Calculated properties

formula; space group; method; B0 [GPa]; expt.
Si3Ge2Sn; #156; GFN1-xTB (tight binding); 68; -
wurtzite BP; #186; GGA-PBE; 161; BP (F-43m): bulk modulus 172 GPa